{"compound": "V2Cr2Al5", "space_group": "Immm", "method": "DFT-PBEsol", "longest distance from V to its first shell of neighbours [Å]": 2.841}
{"compound": "BiSb3P4Se4", "space_group": "P1", "method": "r2SCAN+D3(BJ)", "remark": "doubtful", "hole mass (harmonic mean over directions) [m_e]": 0.644}
{"compound": "ordered KSbTe0.5Se1.5", "space_group": "P1", "system": "at the lattice parameters of Rb2Sb2TeSe3", "method": "DFT-PBEsol", "electron effective mass [m_e]": 0.41}
{"compound": "Nb7W", "space_group": "I4/mmm", "method": "PBEsol+DMFT", "largest lasting moment of a d shell in the paramagnet [μB]": 0.136, "largest instantaneous moment of a d shell [μB]": 1.738, "mass enhancement of the quasiparticles": 1.097}
{"compound": "rocksalt InN", "system": "ε_biax = -0.8% in the (001) plane", "observed": "unstrained InN (wurtzite, P63mc): band gap = 0.69 eV (0 K)", "method": "WC", "calculated band gap [eV]": 0.00}
{"compound": "Rb2NbBr4I2", "space_group": "I4/mmm", "method": "DFT-r2SCAN", "formation energy [eV/atom]": -1.49}
{"compound": "ZnTiF6", "space_group": "R-3", "method": "RPA@r2SCAN", "formation energy [eV/atom]": -3.12}
{"compound": "ZrNbMo2Cr4C4", "space_group": "I4mm", "system": "at 7.5 GPa", "method": "HISS", "volume [Å³/atom]": 10.9}
{"compound": "K2CuAuI6", "space_group": "I4/mmm", "method": "CAM-B3LYP", "calculated smallest direct gap [eV]": 3.655}
{"compound": "ordered Mg0.2Cd0.8S0.6Te0.1Se0.3", "space_group": "Pm", "system": "P = 4 GPa", "method": "GLLB-SC", "hole mass (harmonic mean over directions) [m_e]": 0.560}
{"compound": "fergusonite YNbO4", "space_group": "C2/c", "system": "+3.38% shear strain between [100] and [010]", "observed": "unstrained YNbO4 (C2/c): band gap = 4.1 eV (powder, absorption edge and luminescence excitation)", "method": "DFT-r2SCAN", "calculated smallest direct gap [eV]": 4.297}
{"compound": "Ta2MoSiC4", "space_group": "P3m1", "method": "vdW-DF3-opt2", "density of states within about 0.2 eV of the Fermi level [states/eV per atom]": 0.532}
{"compound": "cubic CsPbBr3", "space_group": "Pm-3m", "method": "DFT-HSE06", "calculated band gap [eV]": 2.31}
{"compound": "Sr2IrPt3In4", "space_group": "P-4m2", "method": "DFT-HSE06", "density of states within about 0.2 eV of the Fermi level [states/eV per atom]": 0.327, "shear modulus (Hill average) [GPa]": 21.64, "Young's modulus (Hill average) [GPa]": 60.13, "elastic constant C11 [GPa]": 117.7, "elastic constant C12 [GPa]": 62.22, "elastic constant C13 [GPa]": 84.78}
{"compound": "As2OS2", "space_group": "P4/nmm", "method": "r2SCAN+D3(BJ)", "formation energy [eV/atom]": -0.33}
{"compound": "Ru5Ga3", "space_group": "Cmmm", "method": "DFT-PBEsol", "volume [Å³/atom]": 13.6}